Calculated properties

Compound & Space group & System & Method & Remark & Theoretical Eg (direct) [eV] & expt. \\
\hline
CsRbSnBr₆ & F4̄3m, #216 & lattice fixed to that of CsRbSnI₆ & DFT-PBE & - & 1.662 & - \\
InGaPAs & Pmm2, #25 & under uniaxial strain of -1.2% in the [010] direction & GW (G0W0@PBE) & - & 0.701 & - \\
magnesium telluride (MgTe) & P6₃mc, #186 & under uniaxial strain of +3% in the [112̄0] direction & GW (G0W0@PBE) & - & 3.566 & unstrained MgTe (F-43m): band gap = 3.67 eV (2 K) \\
GeSc₂Se₂Te₂ & I4̄m2, #119 & -1% (001) biaxial strain & mBJ & - & 0.907 & - \\
SnGeF₈ & C2/m, #12 & under uniaxial strain of +2% in the [010] direction, other dimensions fixed & PBE0@PBE & - & 6.675 & - \\
Ba2TiSnO6 & Fm-3m & +2.4% biaxial strain in the (001) plane & WC & - & 2.759 & - \\
LaYAl₂O₆ & Imm2, #44 & - & rSCAN & - & 4.712 & - \\
MgZn₅O₆ & P3m1, #156 & under biaxial strain of +2% in the (0001) plane, other dimensions fixed & PBE0@PBE & - & 3.337 & - \\
SiGeO4 & Cmmm & on the lattice of SiSnO4 & HSE03 & - & 2.687 & - \\
SnGe₃O₈ & Immm, #71 & under uniaxial strain of +1.6% in the [010] direction, other dimensions fixed & HSE06@PBE & - & 2.812 & - \\
ScSbSeTe2 & - & sheet, +0.5% uniaxial strain along a shortest lattice vector & hybrid DFT (HSE06) & - & 1.339 & - \\
PbCd₂S₃ & Cc, #9 & under uniaxial strain of -3.6% in the [010] direction, other dimensions fixed & HSE06@PBE & - & 2.626 & - \\
CsLuSeTe & Pmm2 & - & PBE+D3 & - & 1.546 & - \\
Ga2TeSe & P3m1 & at 8 GPa & revPBE+D3(BJ) & doubtful: the gap is so narrow that the bands may be crossed or inverted & 0.624 & GaTe0.5Se0.5 (alloy, monoclinic, C2/m): band gap = 1.8 eV (nanostructure, photoluminescence) \\
HfZrO4 & P21/m & +2.4% biaxial strain in the (010) plane & mBJ & - & 5.293 & - \\
PbTiO3 & R3m & - & GW (G0W0@PBE) & - & 3.923 & - \\
h-boron nitride & P6₃/mmc, #194 & - & GW (G0W0@PBE) & - & 4.915 & BN (hexagonal (h-BN), P63/mmc): smallest direct gap = 6.4 eV (film, 300 K, photocurrent spectroscopy) \\
LiBeAs & P4/nmm, #129 & under biaxial strain of +2.25% in the (110) plane, other dimensions fixed & HSE06@PBE & - & 1.931 & - \\
Ti₃GeO₈ & Cm, #8 & +1.5% (100) biaxial strain & GFN1-xTB (tight binding) & doubtful: it relaxed to a cell whose proportions differ from the given one's by over 8% & 1.849 & - \\
AgLuS₂ & R3̄m, #166 & lattice fixed to that of KLuS₂ & PBE0@PBE & - & 3.263 & - \\
AlB₂As₃ & P3m1, #156 & - & hybrid DFT (HSE06) & - & 1.641 & - \\
molybdenum sulfide selenide (MoSeS) & C2/m, #12 & under biaxial strain of +2% in the (100) plane, other dimensions fixed & DFT (LDA) & - & 1.294 & - \\
rock-salt SrTe & Fm-3m & -1.2% uniaxial strain along [001] & GW (G0W0@PBE) & - & 3.681 & unstrained SrTe (Fm-3m): smallest direct gap = 3.6 eV (optical spectroscopy) \\
molybdenum trioxide (MoO₃) & - & two-dimensional (2D) nanosheet, +1.5% equibiaxial in-plane strain & HSE06@PBE & - & 4.420 & - \\